Computed values

PBE+U predicts that Cd_Li (6-fold site) in Li₂NbSbO₆ (R3, rhombohedral) (1 in 8) has a calculated widest gap near the Fermi level of 2.277 eV and a calculated gap between filled and empty levels of 0.000 eV.

LDA gives CaGe2O5 (P-1) a calculated widest gap near the Fermi level of 2.329 eV and a calculated gap between filled and empty levels of 2.329 eV.

PBE0 gives RbLaS₂ (R3̄m, rhombohedral) a calculated widest gap near the Fermi level of 4.381 eV and a calculated gap between filled and empty levels of 4.381 eV. As measured, RbLaS2 (R-3m) has an optical gap of 3.84 eV (at room temperature, from photoluminescence excitation spectra, on an Eu-doped single crystal).

PBE gives V_O⁰ (next to 1 Ti) in Ba₃ZrTi₂O₉ (Cmm2, orthorhombic) (30-atom cell) (remark: doubtful: the moment doesn't fit the electron count, so bands are partly filled on this k-mesh) a calculated widest gap near the Fermi level of 1.842 eV and a calculated gap between filled and empty levels of 0.000 eV.

PBE0@PBE predicts that Si₂P₂S (Cmc2₁, orthorhombic) has a calculated widest gap near the Fermi level of 2.666 eV and a calculated gap between filled and empty levels of 2.666 eV.

HSE06@PBE gives In₃Al₄P₅As₂ (P1, triclinic) a calculated widest gap near the Fermi level of 1.875 eV and a calculated gap between filled and empty levels of 1.875 eV.

PBEsol predicts that P_O in anatase-type zirconia (1 in 20) has a calculated widest gap near the Fermi level of 1.175 eV and a calculated gap between filled and empty levels of 0.717 eV. In experiments on undoped ZrO2 (monoclinic, P21/c), the band gap is 5.83 eV (direct).

PBE predicts that C substituting for N in zinc-blende GaN (F-43m) (1 in 16) has a calculated widest gap near the Fermi level of 1.454 eV and a calculated gap between filled and empty levels of 0.000 eV. In the lab, undoped GaN (cubic, F-43m) shows a band gap of 3.3 eV.

LDA gives Cl_O in cassiterite (tin dioxide) (under -0.8% of biaxial strain in the (001) plane, 1 in 16) a calculated widest gap near the Fermi level of 0.279 eV and a calculated gap between filled and empty levels of 0.000 eV. As measured, undoped SnO2 (rutile, P42/mnm) has a band gap of 3.5 eV.

HSE06@PBE gives aluminum phosphide (AlP) (Imm2, orthorhombic) (under -1% of biaxial strain in the (110) plane) a calculated widest gap near the Fermi level of 2.170 eV and a calculated gap between filled and empty levels of 2.170 eV. Measurements on unstrained AlP (phase not stated) find a band gap of 2.45 eV (approximate).

PBE0 predicts that 2H delafossite copper gallium oxide has a calculated widest gap near the Fermi level of 3.319 eV and a calculated gap between filled and empty levels of 3.319 eV. In the lab, CuGaO2 (phase not stated) shows an optical gap of 3.6 eV (direct absorption edge, at F and L points).

HSE06@PBE predicts that C_N in willemite-II silicon nitride (1 in 16) has a calculated widest gap near the Fermi level of 2.377 eV, a calculated gap between filled and empty levels of 2.265 eV, a net spin moment of the cell of 1 μB and a largest spin moment on one atom of 0.222 μB. Experiment gives undoped Si3N4 (cubic spinel, Fd-3m) a band gap of 4.8 eV (powder, soft X-ray absorption and emission spectroscopy).

HSE06 predicts that V_In⁰ (site 1 of 4) in In₂GaN₃ (P3m1, trigonal) (36-atom cell) has a calculated widest gap near the Fermi level of 0.764 eV, a calculated gap between filled and empty levels of 0.764 eV, a net spin moment of the cell of 2.999 μB and a largest spin moment on one atom of 0.531 μB.

PBEsol gives Liᵢ⁰ in ordered CuIn₀.₅Ga₀.₅O₂ (Pmma, orthorhombic) (32-atom cell) a calculated widest gap near the Fermi level of 0.270 eV and a calculated gap between filled and empty levels of 0.000 eV.

r²SCAN predicts that Cd_Ga in ordered In₀.₅Ga₀.₂₅Al₀.₂₅N (I4̄, tetragonal) (1 in 4) (remark: doubtful) has a calculated widest gap near the Fermi level of 0.935 eV.

HSE06 predicts that a sheet of InGaSe2 has a calculated widest gap near the Fermi level of 2.177 eV and a calculated gap between filled and empty levels of 2.177 eV.